Computed values

Experiment gives CrN (orthorhombic antiferromagnetic, Pnma) at ambient pressure an ordered moment of 2.36 μB (for Cr, neutron diffraction). According to r2SCAN, CrN (space group I4/mmm) (under 10 GPa) has a largest spin moment on one atom of 2.268 μB. At the LDA level, MnFeCo3Ni3 (space group Pmmm) shows a formation energy of 0.00 eV/atom. Experiment gives BaZr0.5Sn0.5O3 (alloy, Pm-3m) a band gap of 4.2 eV (UV-vis diffuse reflectance at room temperature). According to HSE06@PBE, Ba2ZrSnO6 (space group Fm-3m) has a calculated band gap of 6.05 eV. According to r2SCAN, TiW4Ru5 (space group P4/mmm) (at the lattice parameters of TiNb4Ru5) has a mean distance to the nearest neighbour of 2.711 Å and a mean distance from the W site to its 14 nearest neighbours of 2.921 Å. According to PBE, Ba2ZrTiO6 (space group Fm-3m) has a lowest optical phonon at the zone centre (negative if imaginary) of 84.59 cm⁻¹. At the revPBE level, AuScO2 (space group P6_3/mmc) shows a volume of 14.5 Å³/atom. According to PBEsol, Mg2ZnN2 (space group I4/mmm) has a calculated smallest direct gap of 0.449 eV. At the LDA level, LiAuSb (space group F-43m) (-1.5% uniaxial deformation along [110]) shows a density of 8.815 g/cm³, a mean distance to the nearest neighbour of 2.705 Å, a shortest distance from Sb to its first shell of neighbours of 2.703 Å, a longest distance from Sb to its first shell of neighbours of 2.720 Å and a mean transverse strain of 0.701 %. According to PBE, PbZrO3 (space group P4mm) has a formation energy of -2.48 eV/atom. According to PBEsol, TaMn6Al3As3 (space group P-6m2) has a magnetic moment of 0.88 μB/atom. According to PBEsol, Li3LaBi2 (space group P-3m1) (+1% equibiaxial strain in (0001)) has a strain normal to the (0001) plane of -0.537 %. At the PBE level, HfZr7N8 (space group C2/m) (-2.25% equibiaxial strain in (001), other strain components zero) shows a calculated band gap of 0.00 eV. At the r2SCAN level, LaBiAl2O6 (space group P4_2/mcm) shows an electron effective mass of 0.48 m_e. At the PBE+D3(BJ) level, Hf3V2Se10 (space group P-3m1) (-1.5% equibiaxial strain in (0001)) shows a volume of 21.6 Å³/atom. According to GW (G₀W₀@PBE), RbNaH2 (space group P4/mmm) has a calculated smallest direct gap of 4.286 eV. At the PBEsol level, GaAl2PAs2 (space group Cm) shows a bulk modulus of 76 GPa. At the PBE level, WO3 (space group P4/nmm) (+1.5% shear, axes [001] and [110]) (remark: doubtful) shows a shortest distance from W to its first shell of neighbours of 1.769 Å. At the PBEsol level, VCoSi (space group F-43m) (+3% equibiaxial strain in (001)) shows a calculated band gap of 0.38 eV. At the r2SCAN level, Y2WO6 (space group Cmce) (at the lattice parameters of Bi2WO6) shows a mean distance to the nearest neighbour of 2.048 Å and a mean distance from the Y site to its 5 nearest neighbours of 2.247 Å. According to PBE+D3(BJ), phenacite-type Ge3N4 (-0.75% equibiaxial strain in (0001)) (remark: doubtful: it includes the strain energy of another functional's geometry) has an energy relative to the unstrained cell of 3.226 meV/atom. At the PET-OMat-S (machine-learned potential) level, SiGe (space group Imm2) (-0.5% equibiaxial strain in (001)) shows an energy relative to the unstrained cell of 0.502 meV/atom and a mean in-plane stress, positive in tension of -0.683 GPa. At the PBE level, beta-B2HfO5 (+4.5% shear, axes [001] and [010]) shows an energy relative to the unstrained cell of 8.057 meV/atom and a shear stress of 6.612 GPa. According to MACE-MPA-0 (machine-learned potential), BaHf3O6 (space group P4/mmm) (remark: without LO-TO splitting) has a highest zone-center phonon of 723 cm-1. According to PBE, Mn3Zn2Tl (space group P4/mmm) has a formation energy of 0.24 eV/atom.